## tetragonal HgKLiS2 in I-4m2, tetragonal
r2SCAN+rVV10 results
average volume per atom: 22.7 A^3/atom

## orthorhombic FeS4TlV in I222, orthorhombic
PBEsol results
average volume per atom: 23.3 A^3/atom

## CsTl7(TeO3)4 in P1
r2SCAN+rVV10 results
average volume per atom: 20.9 A^3/atom

## monoclinic Br8Ga2Pb in C2/m, monoclinic
rev-vdW-DF2 results
average volume per atom: 34.7 A^3/atom

## SnAsPS in Pmn21
r2SCAN+rVV10 results
average volume per atom: 23.0 A^3/atom

## hexagonal Al3LaPd2 in P6/mmm, hexagonal
r2SCAN+rVV10 results
average volume per atom: 18.4 A^3/atom
experimental value: volume 18.51 Å³/atom (diffraction)

## rhombohedral thallium antimony telluride in R-3m, rhombohedral
rev-vdW-DF2 results
average volume per atom: 33.8 A^3/atom
experimental value: volume 32.93 Å³/atom (diffraction)

## tetragonal Ca3F16Li8Mg in I4/mmm, tetragonal
r2SCAN results
average volume per atom: 10.2 A^3/atom

## trigonal hafnium dibromide in P-3m1, trigonal
rev-vdW-DF2 results
average volume per atom: 24.1 A^3/atom

## Mo2Sb3O9(BO3) in P1
r2SCAN results
average volume per atom: 15.2 A^3/atom

## Ti4Mo3Zn in P4mm
PBE results
average volume per atom: 16.1 A^3/atom

## hexagonal Ir5Ni in P-6m2, hexagonal
r2SCAN+rVV10 results
average volume per atom: 13.6 A^3/atom

## tetragonal Bi2F8O4Pb5 in I4/mmm, tetragonal
r2SCAN+rVV10 results
average volume per atom: 16.9 A^3/atom

## monoclinic tin thiohypodiphosphate in Pc, monoclinic
r2SCAN results
average volume per atom: 24.7 A^3/atom
experimental value: volume 22.86 Å³/atom (diffraction)

## post-aragonite strontium carbonate
r2SCAN results
average volume per atom: 11.6 A^3/atom
experimental value: SrCO3 (Pnma): volume 12.95 Å³/atom (diffraction)

## orthorhombic MgPtSi in Pnma, orthorhombic
r2SCAN results
average volume per atom: 16.0 A^3/atom

## orthorhombic B4Fe4Zn in Pmmn, orthorhombic
r2SCAN results
average volume per atom: 8.7 A^3/atom

## hexagonal BeNaSb in P63/mmc, hexagonal
r2SCAN results
average volume per atom: 23.2 A^3/atom
experimental value: volume 23.10 Å³/atom (diffraction)

## tetragonal AlIrLiPt in P4/nmm, tetragonal
r2SCAN results
average volume per atom: 12.9 A^3/atom

## cubic AgCl6Rb2Sc in Fm-3m, cubic
r2SCAN+rVV10 results
average volume per atom: 27.1 A^3/atom

## monoclinic Li2O8P2V in P21/c, monoclinic
r2SCAN+U results
average volume per atom: 10.9 A^3/atom

## rhombohedral BiLaMn2O6 in R3, rhombohedral
r2SCAN results
average volume per atom: 12.1 A^3/atom

## tetragonal HgTeZr in P4/nmm, tetragonal
r2SCAN+rVV10 results
average volume per atom: 23.5 A^3/atom

## orthorhombic BaIn2Rh in Cmcm, orthorhombic
r2SCAN results
average volume per atom: 26.2 A^3/atom